Compound, Space group, experiment, Method, Result
AgAlGeS4, "I-4, No. 82", -, HSE06 hybrid DFT, ε_∞ 5.01; n 2.24; linear birefringence 0.000; reflectivity below the band gap 0.146; electronic polarizability volume 21.7 Å³ per formula unit
Ca4BiAsO, I4mm, -, HSE06 hybrid DFT, ε_∞ 7.47; n 2.73; linear birefringence 0.081; reflectivity below the band gap 0.216; electronic polarizability volume 28.4 Å³ per formula unit
CaIrO6Te, "P-31c, No. 163", -, HSE06 hybrid DFT, ε_∞ 4.30; n 2.07; linear birefringence 0.468; reflectivity below the band gap 0.122; electronic polarizability volume 14.7 Å³ per formula unit
K2TeO3, P-3, -, r2SCAN meta-GGA, ε_∞ 2.71; ionic permittivity 3.89; n 1.65; linear birefringence 0.057; reflectivity below the band gap 0.060; electronic polarizability volume 10.5 Å³ per formula unit
GaAlTe2, P-6m2, -, r2SCAN and r2SCAN+rVV10, ε_∞ 7.79; ionic permittivity 1.56; n 2.79; linear birefringence 0.393; reflectivity below the band gap 0.223; electronic polarizability volume 20.4 Å³ per formula unit
BaO6TeTi, "P312, No. 149", -, HSE06 hybrid DFT, ε_∞ 3.50; n 1.87; linear birefringence 0.223; reflectivity below the band gap 0.092; electronic polarizability volume 14.8 Å³ per formula unit
AgIn3Se5, "P1, No. 1", -, HSE06 hybrid DFT, ε_∞ 6.94; n 2.63; linear birefringence 0.047; reflectivity below the band gap 0.202; electronic polarizability volume 39.9 Å³ per formula unit
La3Ga5SiO14 (lanthanum gallium silicate), "P3, No. 143", "La3Ga5SiO14 (P321): size of the birefringence = 0.0112 (at 589.3 nm, optically positive, prism goniometry); La3Ga5SiO14 (langasite, P321): refractive index = 1.909 (single crystal, at 589 nm, least principal value)", r2SCAN meta-GGA, ε_∞ 3.71; ionic permittivity 22.3; n 1.93; linear birefringence 0.008; reflectivity below the band gap 0.100; electronic polarizability volume 33.4 Å³ per formula unit